rVV10 predicts that ScOI in Pmmn has an atomic volume of 23.4 Å³/atom. HSE06 hybrid DFT gives NbFe2Al in P4/mmm a C33 of 421.5 GPa, a C44 of 142.4 GPa, a Hill-averaged Poisson ratio of 0.219, an isotropic aggregate V_P of 7.415 km s⁻¹, a transverse sound velocity v_t of the polycrystalline aggregate of 4.447 km s⁻¹ and a Debye temperature from elastic wave velocities of 627.3 K. In experiments on SiO2 (P3221), the volume is 12.54 Å³/atom (diffraction). DFT-LDA predicts that SiO2 in C2/m has an atomic volume of 8.0 Å³/atom. EAM (force field) predicts that PdCoCu4 in Pmmm has an atomic volume of 12.3 Å³/atom. DFT (PBEsol) predicts that ZrPdSi in P-62m has an atomic volume of 16.1 Å³/atom. r2SCAN meta-GGA gives Ni4Sn3Sb in Cm a D_calc of 8.706 g/cc and an average nearest-neighbour interatomic distance of 2.553 Å. rVV10 predicts that C7H6As2 in P21 has an atomic volume of 11.9 Å³/atom. evGW0@r2SCAN gives SrGaSiH in P3m1 a theoretical E_g^dir of 1.836 eV.